Calculated properties

lead hafnium selenide PbHfSe₃ (P-1, #2) by optPBE-vdW → formation energy -0.94 eV atom⁻¹
stolzite (PbWO₄), initial symmetry I41/a by r²SCAN → volume 15.1 Å^3/atom; vs expt.: volume = 14.99 Å³/atom (290 K, diffraction)
cadmium platinum hydride CdPtH₆ (R-3, #148) by rSCAN → mh* (harmonic average over directions) 0.428 mₑ
MoAs2 (Fd-3m) by PBEsol → DOS within ~0.2 eV of EF 0.773 states/eV per atom
Sc-Sn compound Sc₃Sn (P6₃/mmc, #194) by PBEsol → formation energy -0.49 eV atom⁻¹
Mg-Ir-Sn compound MgIr₂Sn₂ (P-3m1, #164) by vdW-DF2 → formation energy -0.18 eV atom⁻¹
Sr-Pt compound Sr₄Pt (P2/m, #10) by rev-vdW-DF2 (remark: without LO-TO splitting) → ω_max(Γ) 136 cm⁻¹
Co5Al4Si (P4/mmm) by PBEsol → volume 11.1 Å^3/atom
Ag-Au-Sn compound Ag₃AuSn (Cm, #8) by PBEsol → formation energy -0.07 eV atom⁻¹
Sc-Co-Ir-Sn compound Sc₃CoIrSn (I4/mmm, #139) by PBEsol → bulk elastic modulus 103 GPa
Ba-Ir-Ni-Cu compound BaIrNiCu (R3m, #160), biaxial ε∥ = +1.6%, (0001) plane by PET-OMat-S (machine-learned potential) → total energy per atom referenced to zero strain 8.318 meV per atom, average in-plane stress (σxx + σyy)/2 (tensile > 0) 3.835 GPa
rocksalt ZnO (Fm-3m, #225), uniaxial [001] strain of -1% by PBEsol → lowest zone-centre optic mode frequency (negative when imaginary) 220.8 cm⁻¹